Calculated properties

Within r2SCAN, a manganese-on-iron substitution in CoFe (P6̄m2) (on 1 of 18 sublattice sites) is found to have a density of states within about 0.4 eV of the Fermi level of 0.985 states/eV per atom, a spin polarisation near the Fermi level of -73.04 %, a net spin moment of the cell of 81.59 μB and a largest spin moment on one atom of 3.319 μB. YbPd₂Pt (P4/mmm) was studied in HSE12s, where its density of states within about 0.4 eV of the Fermi level equals 1.068 states/eV per atom. CrN (I4/mmm) was studied in HSE06, where its density of states within about 0.4 eV of the Fermi level equals 0.001 states/eV per atom and its largest spin moment on one atom equals 2.540 μB. When CrN (orthorhombic antiferromagnetic, Pnma) is measured, the ordered moment is 2.36 μB (for Cr, neutron diffraction). Within rev-vdW-DF2, a neutral Ru vacancy in LaRu2GeP (I4mm) (25-atom cell) is found to have a density of states within about 0.4 eV of the Fermi level of 0.487 states/eV per atom. Within LDA, the neutral gallium vacancy (site 2 of 4) in Ga₄N₃P (R3m) (32 atoms/cell) is found to have a density of states within about 0.4 eV of the Fermi level of 0.202 states/eV per atom. Within HISS, a sulfur-on-antimony substitution (next to 2 B) in In₂BSb₃ (I4̄m2) (on 1 of 15 sublattice sites) (remark: doubtful: a missing or small moment may come from starting with too little spin, or none) is found to have a density of states within about 0.4 eV of the Fermi level of 0.118 states/eV per atom. Li substituting for Zn (site 3 of 3) in SrZn3 (C2/m) (1 in 27) was studied in r2SCAN+D3(BJ), where its density of states within about 0.4 eV of the Fermi level equals 0.450 states/eV per atom. Within PBEsol, a hafnium-on-niobium substitution (site 1 of 3) in TiNb₇ (I4/mmm) (on 1 of 28 sublattice sites) is found to have a density of states within about 0.4 eV of the Fermi level of 1.491 states/eV per atom. Within HSE06, HfTi5V2N4 (Pm) is found to have a density of states within about 0.4 eV of the Fermi level of 0.352 states/eV per atom. Within HSE03, Au₄GeSb₃ (Pm3̄m) is found to have a density of states within about 0.4 eV of the Fermi level of 0.397 states/eV per atom. Within LDA, a germanium-on-boron substitution in In₂BNP₂ (P3m1) (on 1 of 4 sublattice sites) is found to have a density of states within about 0.4 eV of the Fermi level of 0.143 states/eV per atom. Within r2SCAN, neutral antisite nickel on the cobalt sublattice in Co₂Pt₆Ni (Fmmm) (27 atoms/cell) is found to have a density of states within about 0.4 eV of the Fermi level of 0.797 states/eV per atom, a spin polarisation near the Fermi level of -46.53 %, a net spin moment of the cell of 20.81 μB and a largest spin moment on one atom of 2.270 μB. Within HSE06, Sr₅Au₂Ga (Fmmm) is found to have a density of states within about 0.4 eV of the Fermi level of 0.612 states/eV per atom. Within HSE06, a germanium-on-silicon substitution (site 4 of 5) in RuNi₄Si₁₀ (R3̄m) (10% Ge doping) is found to have a density of states within about 0.4 eV of the Fermi level of 0.202 states/eV per atom. Within HSE06, a lanthanum-on-strontium substitution in Sr₃Rh₂Zn (R3̄c) (on 1 of 12 sublattice sites) is found to have a density of states within about 0.4 eV of the Fermi level of 0.374 states/eV per atom. The neutral aluminum vacancy (next to 6 Al, 6 Ni and 2 Pt) in PtNi₃Al₄ (I4/mmm) (32 atoms/cell) was studied in HSE06, where its density of states within about 0.4 eV of the Fermi level equals 0.315 states/eV per atom. TaNb₂Ge₂ (P4/mbm) was studied in PBEsol, where its density of states within about 0.4 eV of the Fermi level equals 0.553 states/eV per atom. A tantalum-on-titanium substitution in TiAl₇ (C2/m) (on 1 of 9 sublattice sites) was studied in HSE06 (remark: doubtful), where its density of states within about 0.4 eV of the Fermi level equals 0.396 states/eV per atom. Within r2SCAN, a niobium-on-silicon substitution in Cr3Si-type Mo₃Si (12.5% Nb doping) is found to have a density of states within about 0.4 eV of the Fermi level of 0.524 states/eV per atom. Within LDA, Sr₂Zn₂In₅Ga (Amm2) is found to have a density of states within about 0.4 eV of the Fermi level of 0.313 states/eV per atom. Within HISS, the neutral silver vacancy (site 2 of 5) in SrLaAg₁₀ (Pmmm) (24 atoms/cell) is found to have a density of states within about 0.4 eV of the Fermi level of 0.389 states/eV per atom. A cobalt-on-platinum substitution in NbPtSi (Pnma) (on 1 of 8 sublattice sites) was studied in PBEsol, where its density of states within about 0.4 eV of the Fermi level equals 0.574 states/eV per atom. Within r2SCAN, CuGe (P63/mmc) is found to have a density of states within about 0.4 eV of the Fermi level of 0.312 states/eV per atom. A zinc-on-nickel substitution in ScNi₂Al₃ (P6₃/mmc) (on 1 of 16 sublattice sites) was studied in r2SCAN, where its density of states within about 0.4 eV of the Fermi level equals 0.390 states/eV per atom. Neutral antisite rhodium on the yttrium sublattice in YRhZn (P31m) (27 atoms/cell) was studied in HISS, where its density of states within about 0.4 eV of the Fermi level equals 0.343 states/eV per atom. Within HSE06, Si substituting for Ga in TiNb6Ga (Amm2) (1 in 4) is found to have a density of states within about 0.4 eV of the Fermi level of 0.848 states/eV per atom. Within optB86b-vdW, BaMo₃Te₃ (P6₃/m) is found to have a density of states within about 0.4 eV of the Fermi level of 0.609 states/eV per atom. Within TM, Hf2ZrTiN4 (P3m1) is found to have a density of states within about 0.4 eV of the Fermi level of 0.287 states/eV per atom. Within optB88-vdW, a tungsten-on-chromium substitution (6-fold site) in eta-Nb₃Cr₃C (on 1 of 12 sublattice sites) (remark: doubtful: the average over energy may be far from the value at the Fermi level itself, and can even change the other way) is found to have a density of states within about 0.4 eV of the Fermi level of 0.860 states/eV per atom. InAuNiSn (P3m1) was studied in r2SCAN, where its density of states within about 0.4 eV of the Fermi level equals 0.437 states/eV per atom. IrAl5 (I4/mcm) was studied in vdW-DF-cx, where its density of states within about 0.4 eV of the Fermi level equals 0.314 states/eV per atom. A molybdenum-on-scandium substitution (11-fold site) in Sc₄TeSe (P2₁/m) (on 1 of 16 sublattice sites) was studied in r2SCAN, where its density of states within about 0.4 eV of the Fermi level equals 0.856 states/eV per atom.